First-principles data

crystal & space group & system & functional & remark & result & observed \\
\hline
GaSbO4 & P2/c & - & DFT (PBEsol) & - & effective mass of electrons 0.20 m_e & - \\
MgCN$_{2}$ & C2/m, #12 & - & DFT (PBEsol) & doubtful: two programs disagree under PBEsol & average κ$_{L}$ at 300 K 25.54 W/(m K); κ$_{l}$,avg (300 K, no isotope scattering) 26.27 W/(m K) & - \\
K2AgLiTeSe & I212121 & - & r2SCAN meta-GGA & - & computed E$_{g}$ 1.7 eV & - \\
InTl$_{2}$RbBr$_{4}$ & P2/m, #10 & - & r2SCAN meta-GGA & doubtful & hole conductivity effective mass (directional harmonic mean) 0.402 m_e & - \\
Cu$_{2}$Ni & I4/mmm, #139 & - & r2SCAN meta-GGA & - & cell volume per atom 11 Å³/atom & - \\
SnCuHf$_{2}$ & P4/mmm, #123 & - & r2SCAN meta-GGA & without LO-TO splitting & maximum zone-center phonon frequency (no LO-TO splitting) 196 1/cm & - \\
monoclinic Ag$_{2}$CO$_{3}$ & - & at 2.5 GPa & DFT (PBEsol) & - & minimum optical phonon frequency ω$_{min}$ at the Γ point (imaginary modes negative) 17.22 1/cm & - \\
In$_{2}$Sc$_{2}$Y$_{3}$N$_{7}$ & R-3m, #166 & - & EV93 & - & effective mass of electrons 0.45 m_e & - \\
Zr2Ti2SnSb & I4mm & - & PET-OMAD-S (machine-learned potential) & - & minimum optical phonon frequency ω$_{min}$ at the Γ point (imaginary modes negative) 83.87 1/cm & - \\
TiHfN$_{2}$O & I4mm, #107 & +1.6% biaxial strain in the (110) plane & BLYP+U & without LO-TO splitting & maximum zone-center phonon frequency (no LO-TO splitting) 720 1/cm & - \\
CuKH$_{2}$ & I-42d, #122 & - & PBEsol+D3(BJ) & - & computed E$_{g}$ 2.3 eV & - \\
ordered LiIn$_{0.5}$Al$_{0.5}$Se$_{0.5}$S$_{1.5}$ & P1, #1 & +1.6% biaxial strain in the (001) plane & HSE06 hybrid DFT & - & cell volume per atom 22 Å³/atom & - \\
TlAgTe & P4/nmm, #129 & - & PET-OMat-S (machine-learned potential) & - & cell volume per atom 30 Å³/atom & TlAgTe (Pnma): volume 27.63 Å³/atom (diffraction) \\
Ag2PbS2Se2Ti & C2 & - & PET-MAD-S 1.6 (machine-learned potential) & without LO-TO splitting & maximum zone-center phonon frequency (no LO-TO splitting) 390 1/cm & - \\
LaSeF & P6$_{3}$mc, #186 & - & DFT (PBEsol) & - & elastic stiffness coefficient c$_{13}$ 38.02 GPa; elastic stiffness coefficient c$_{33}$ 123.8 GPa; elastic stiffness coefficient c$_{44}$ 7.24 GPa; Hill-averaged Poisson ratio 0.375 & - \\
cubic SnCa$_{2}$ & Fm-3m, #225 & - & HSE06 hybrid DFT & - & computed E$_{g}$ 1.1 eV & SnCa2 (Pnma): band gap 0.9 eV (298 K) \\